Ta5Co4Mo in P4/mmm; PET-OMat-S (machine-learned potential); ΔE_f -0.13 eV per atom
VMoCo8 in P4/m; AM05 (remark: doubtful); net magnetic moment μ 0.86 μB/atom
BaGe3Te4 in Pm, +1.5% biaxial strain in the (100) plane; B3LYP; calculated minimum direct energy gap 1.448 eV
ordered HfTe0.25Se0.75 in C2; HSE12; calculated bandgap energy 0.00 eV
γ-ZrH in P42/mmc, +1.6% biaxial strain in the (001) plane; rSCAN; volume per atom 13.3 Å^3/atom [measured: unstrained ZrH (P42/mmc): volume 13.01 Å³/atom (diffraction)]
Ti3Ru in Fm-3m; BEEF-vdW; net magnetic moment μ 0.58 μB/atom
LaAgZn2 in Fm-3m, same cell size and shape as ZrAgZn2; N12-SX; calculated bandgap energy 0.00 eV
Ba3Sc2Bi4 in C2/m, ε_biax = +0.75% in the (100) plane; GW (G₀W₀@PBE); calculated bandgap energy 1.08 eV
rhombohedral LaAlO3 in R-3c, (10-10)-plane biaxial strain: +2%, cell clamped out of plane; PBEsol; elastic strain energy 10.76 meV/atom; mean in-plane stress σ_∥ (positive = tensile) 8.042 GPa
paramontroseite VO2 in Pnma, ε_biax = -0.8% in the (010) plane; HSE06; net magnetic moment μ 0.33 μB/atom
MgSc3S in Cmcm; PBEsol; volume per atom 21.5 Å^3/atom
HfNbCSi in P-3m1; r2SCAN; calculated bandgap energy 0.00 eV
BaOsGeO6 in P312; MACE-MPA-0 (machine-learned potential); volume per atom 15.2 Å^3/atom
V3InN in Pm-3m; PBEsol; DOS near E_F (about ±0.2 eV) 1.477 states/eV per atom
Ba2IrZnO6 in Fm-3m; LDA; net magnetic moment μ 0.21 μB/atom
IrNiSi in P4/nmm, under 1.5 GPa pressure; BEEF-vdW; DOS near E_F (about ±0.2 eV) 0.814 states/eV per atom
Pb2ZnGe2O7 in P-42_1m, under 6 GPa pressure; MVS; calculated bandgap energy 2.36 eV
TaVMo in Imma, shear strain of +3.6% between the [010] and [001] directions; HSE06; DOS near E_F (about ±0.2 eV) 0.359 states/eV per atom; elastic strain energy 5.713 meV/atom; τ_shear 3.233 GPa
KS in P6_3/mmc, wurtzite input cell; rSCAN; DOS near E_F (about ±0.2 eV) 3.341 states/eV per atom; mean Fermi speed 0.701 10⁵ m/s
A15 Nb3Si in Pm-3n, -2.25% biaxial strain in the (001) plane; PET-OMat-S (machine-learned potential); elastic strain energy 13.22 meV/atom; mean in-plane stress σ_∥ (positive = tensile) -6.721 GPa
ScICl in P1, +1.5% biaxial strain in the (001) plane; r2SCAN+D3(BJ) (remark: doubtful: the average over energy may be far from the value at the Fermi level itself, and can even change the other way); DOS near E_F (about ±0.4 eV) 0.558 states/eV per atom
Cu2Te in Cmcm, ε_biax = +2% in the (010) plane; r2SCAN+D4+SOC; calculated bandgap energy 0.00 eV [measured: unstrained Cu2Te (phase not stated): optical gap 1.04 eV (optical)]
CaTiIrAl in P4/nmm, ε_biax = -1% in the (110) plane; r2SCAN; lattice strain perpendicular to the (110) planes 0.804 %
C4H4TlI3N2 in P-1, +0.75% uniaxial strain along [010]; r2SCAN+D3(BJ)+SOC; calculated bandgap energy 2.05 eV
VCu in Pm-3m; HSE12; calculated bandgap energy 0.00 eV
Rb2Al2PbSn in P4mm, +2.25% shear strain between [110] and [001]; r2SCAN; elastic strain energy 0.477 meV/atom; τ_shear 0.197 GPa
Nb3Ru4In in R-3m; PBEsol; elastic stiffness c33 353.4 GPa; elastic stiffness c44 25.74 GPa; Poisson's ratio (Voigt–Reuss–Hill average) 0.424; longitudinal wave velocity of the polycrystalline aggregate 5.169 km s⁻¹; transverse wave speed c_T in a polycrystalline solid 1.882 km s⁻¹; elastic-constant Debye temperature T_D 254.7 K
W6PtRh in P4/mmm, ε_[001] = -2%, uniaxial; PET-OMat-S (machine-learned potential); volume per atom 15.7 Å^3/atom
Ge2Sn2STe3 in P4/mmm; PBEsol; volume per atom 26.7 Å^3/atom
CS2 in Pa-3; rev-vdW-DF2; calculated bandgap energy 3.04 eV
NbMoN2 in Pmma; r2SCAN; volume per atom 10.4 Å^3/atom
SrCaFeN2 in C2/m, ε_[100] = -2.25%, uniaxial; MS2; calculated minimum direct energy gap 1.202 eV